| compound | symmetry | system | method | result | expt. |
|---|---|---|---|---|---|
| Ta2RuAg | I4/mmm, no. 139 | - | BLYP | DOS near EF (about ±0.2 eV) 0.807 states/eV per atom; average Fermi velocity 4.527 10⁵ m/s | - |
| alpha-magnesium | - | - | PBEsol | DOS near EF (about ±0.2 eV) 0.375 states/eV per atom; arithmetic mean of the Voigt and Reuss shear moduli 20.23 GPa; Young's modulus E in the Hill approximation 51.56 GPa; elastic stiffness constant C11 67.15 GPa; elastic stiffness constant C12 27.98 GPa; elastic stiffness constant C13 20.71 GPa | shear modulus 17.3 GPa (hcp, polycrystal), Young's modulus 45 GPa (soft), C11 59.7 GPa (experimental value quoted from the AIP Handbook), C12 25 GPa (hcp, single crystal, 298 K), C13 21.57 GPa (single crystal, 300 K) |
| BeZnS2 | R3m, no. 160 | ε_[0001] = +1%, uniaxial | PBEsol | cell length a 3.599 Å; c-axis lattice parameter 17.94 Å; density ρ 3.428 g/cm3; mean NN distance 2.158 Å; smallest first-neighbour distance of beryllium 2.090 Å; maximum first-shell bond length around beryllium 2.178 Å | - |
| B2NP | P-4m2, no. 115 | biaxially strained by -1.5% in the (001) plane | r²SCAN | computed Eg (direct) 1.522 eV | - |
| α-calcium fluoride | - | biaxially strained by -3% in the (001) plane | PBE+D3(BJ) | average electron effective mass 0.57 mₑ | - |
| HfZr2N3 | I4/mmm, no. 139 | - | r²SCAN | V/N 11.9 A^3/atom | - |
| AlB2-type niobium diboride | - | biaxially strained by +1% in the (11-20) plane | PBEsol | intrinsic resistivity at 300 K 9.3 micro-ohm cm | unstrained NbB2 (P6/mmm): resistivity 12 μΩ cm (298 K, probably sintered sample) |
| rock-salt boron phosphide | - | - | PBEsol+D3(BJ) | DOS near EF (about ±0.2 eV) 0.374 states/eV per atom; average Fermi velocity 10.82 10⁵ m/s; relative energy vs. the wurtzite polymorph 927.8 meV per atom | - |
| calcium chloride (CaCl2) | Fm-3m, no. 225 | - | PBE+D3(BJ) | K0 43 GPa | - |
| HfZr2CN2 | P3m1 | - | r²SCAN | ΔEf -1.69 eV atom⁻¹ | - |
| WMoCV | P3m1, no. 156 | - | LDA | DOS near EF (about ±0.2 eV) 0.957 states/eV per atom; average Fermi velocity 2.761 10⁵ m/s | - |
| CaCN2 | R-3m | - | r²SCAN | elastic stiffness constant C33 221.4 GPa; elastic stiffness constant C44 6.45 GPa; νH 0.380 | - |
| B1 hafnium nitride | - | - | MACE-MPA-0 (machine-learned potential) | V/N 11.6 A^3/atom | volume 11.53 Å³/atom (diffraction) |
| Al | Fmmm | - | PBEsol | DOS near EF (about ±0.4 eV) 0.390 states/eV per atom; highest phonon frequency at q = 0 for the cell used in the calculation 348.1 cm^-1 | - |
| ScInYN3 | P3m1, no. 156 | - | PBE | average electron effective mass 0.47 mₑ | - |
| sodium chloride (NaCl) | - | - | revTPSS | hole effective mass mh* harmonically averaged over directions 1.330 mₑ | - |